DFT results

LDA gives the (001) surface of Hf2Sb (space group I4/mmm) (18.9 Å film) (remark: doubtful: it includes the strain energy of another functional's geometry) a surface energy of 2.57 J/m².
r2SCAN predicts that a neutral cobalt antisite on the silicon site (Co_Si) in manganese cobalt silicide (MnCoSi2) (space group P4/mmm, No. 123) (32-atom simulation cell) has a mean outward shift of the defect site's first shell of neighbours of 0.040 Å and a largest shift of a host atom of 0.051 Å.
PET-MAD-S 1.6 (machine-learned potential) gives the (001) facet of bismuth indium sulfide (BiInS3) (space group Pnma, No. 62) (d_slab = 13.0 Å) a surface energy of 0.15 J/m².
HSE06 predicts that tantalum niobium molybdenum carbide (Ta5Nb2MoC8) (space group Pm, No. 6) (remark: doubtful: it includes the strain energy of another functional's geometry) has a formation energy of -0.24 eV per atom.
rev-vdW-DF2 predicts that the (11-20) surface of RuCo2Ag (space group P3m1) (7.9 Å film) has a density of states within about 0.2 eV of the Fermi level of 1.212 states/eV per atom, a spin polarisation near the Fermi level of -26.16 % and a largest spin moment on one atom of 1.842 μB.
HSE06 gives the (100) facet of platinum telluride (PtTe5) (space group Cmmm, No. 65) (d_slab = 6.2 Å) a computed band gap of 0.00 eV.
LDA predicts that a neutral sulfur vacancy (V_S) (site 2 of 5) in a sheet of Sn4GeS5Se5 (30-atom simulation cell) (remark: doubtful) has an ionization energy of 6.16 eV.
In experiments on PbZrO3 (Pbam), a = 5.884, b = 11.786, c = 8.228 Å (orthorhombic antiferroelectric perovskite, 300 K, Pbam setting, powder XRD, on the paper's own axes). HSE06 gives PbZrO3 (lead(II) zirconate) (space group Pbam, No. 55) a lattice constant a of 5.917 Å, a lattice constant b of 11.79 Å and a lattice constant c of 8.211 Å.
HSE06 predicts that sulfur incorporated on the arsenic sublattice (S_As) in InGa5P4As2 (space group C222, No. 21) (1 out of 4) (remark: doubtful: it includes the strain energy of another functional's geometry) has a substitution energy of 0.87 eV.
HSE06 predicts that GaAlAsSb(010) surface (space group Pmc2_1, No. 26) (d_slab = 21.6 Å) has a computed band gap of 0.89 eV.
In experiments on Sc2Si2O7 (C2/m), the volume is 11.47 Å³/atom (diffraction). SevenNet-0 (machine-learned potential) predicts that pyrochlore scandium pyrosilicate has a volume of 9.4 Å³ per atom.
PBEsol predicts that the (001) facet of Mg-Y-Pd compound Mg2YPd (space group Cmcm, No. 63) (d_slab = 16.5 Å) has a density of states within about 0.2 eV of the Fermi level of 0.506 states/eV per atom.